Calculated properties

crystal	space group	case	observed	method	remark	result
CdZn5S4Se2	P3m1, No. 156	shear strain of +2.25% between the [11-20] and [1-100] directions	-	HSE	without LO-TO splitting	highest-frequency Γ mode without LO–TO splitting 333 1/cm
TaNb3TiN5	P3m1, No. 156	-	-	HSE	-	calculated energy gap 0.00 eV
TiMoSi2C4	P3m1, No. 156	pressurized to 16 GPa	-	GGA-PBEsol	without LO-TO splitting	highest-frequency Γ mode without LO–TO splitting 833 1/cm
Co4Rh	I4/m, No. 87	(001) in-plane biaxial strain of +1%	-	WC	-	net magnetization 1.53 μB/atom
RbHS	Cmcm	-1% biaxial strain in the (001) plane	-	HSE	-	calculated energy gap 4.19 eV
Mo3S2SeTe3	Cm, No. 8	pressurized to 2 GPa	-	SCAN+rVV10	-	calculated lowest direct band-gap energy E_dir 1.102 eV
LaZrNi2	Amm2, No. 38	-	-	GGA-PBEsol	without LO-TO splitting	highest-frequency Γ mode without LO–TO splitting 174 1/cm
KTO	Pm-3m, No. 221	initialized in Pm-3m symmetry	thermal conductivity = 13.1 W/(m K) (300 K)	PET-OMat-S (machine-learned potential)	-	average lattice thermal conductivity at room temperature 10.82 W/(m K); lattice thermal conductivity (κ_xx + κ_yy + κ_zz)/3 at room temperature with one isotope per element 10.87 W/(m K)
Ca2Cu2SbAs	P-6m2	-	-	PET-OMAD-S (machine-learned potential)	-	C44 32.63 GPa; ν_VRH 0.233; polycrystalline longitudinal sound velocity 4.583 km/s; transverse elastic wave velocity in the polycrystal 2.704 km/s; elastic-constant Debye temperature T_D 323.4 K
Cd4S3Te	Cm, No. 8	-1.5% [100] uniaxial strain, lateral dimensions fixed	-	r²SCAN	-	energy relative to the unstrained structure 1.470 meV atom⁻¹; uniaxial stress σ (positive in tension) -1.148 GPa
CdAl4As4S	R3m, No. 160	(0001) in-plane biaxial strain of -0.75%	-	PET-MAD-S 1.6 (machine-learned potential)	-	energy relative to the unstrained structure 1.176 meV atom⁻¹; mean in-plane stress (negative in compression) -1.089 GPa
L12 Fe3Pt	Pm-3m, No. 221	(111) in-plane biaxial strain of +3%	unstrained Fe3Pt (Cu3Au type, Pm-3m): saturation moment per atom = 2.24 μB (0 K, ordered state)	r2SCAN+SOC	-	net magnetization 2.35 μB/atom
Ca2PtNiGe2	P-4m2, No. 115	-	-	PET-OMat-S (machine-learned potential)	-	C44 32.44 GPa; ν_VRH 0.313; polycrystalline longitudinal sound velocity 3.727 km/s; transverse elastic wave velocity in the polycrystal 1.945 km/s; elastic-constant Debye temperature T_D 236.6 K
Hf2N2Se	Immm, No. 71	-	-	WC	-	cell volume per atom 17.2 Å^3/atom
Pd3Au	I4/mmm	at 8 GPa	-	SevenNet-0 (machine-learned potential)	-	lowest zone-centre optic mode frequency (negative when imaginary) 102.4 1/cm
copper aluminum disulfide	P3m1, No. 156	-	-	GGA-PBEsol	-	lowest zone-centre optic mode frequency (negative when imaginary) 103.7 1/cm
solid hydrogen peroxide (HO)	-	pressurized to 8 GPa	-	DD-RSH-CAM	-	calculated lowest direct band-gap energy E_dir 10.90 eV
sodium hexafluorostannate	P-31m, No. 162	-	-	RS-DDH	-	calculated energy gap 11.20 eV
BeHgZnTe3	Imm2	-	-	LDA	-	cell volume per atom 27.2 Å^3/atom
GePb2C2Sn	P3m1, No. 156	-	-	LDA	-	lowest zone-centre optic mode frequency (negative when imaginary) 36.81 1/cm
CaTaIr2Al	I-4m2, No. 119	same cell size and shape as CaZrIr2Al	-	WC	-	calculated energy gap 0.00 eV
GaAl4As5	I-4m2, No. 119	-	-	GFN1-xTB (tight binding)	-	lowest zone-centre optic mode frequency (negative when imaginary) 51.75 1/cm
Pd6CuAu2Zn3	Cmmm, No. 65	pressurized to 5 GPa	-	GGA-PBEsol	-	cell volume per atom 13.9 Å^3/atom
Sn3Si7	I-4m2, No. 119	uniaxial strain ε = -3% along [110]	-	r²SCAN	-	cell volume per atom 23.7 Å^3/atom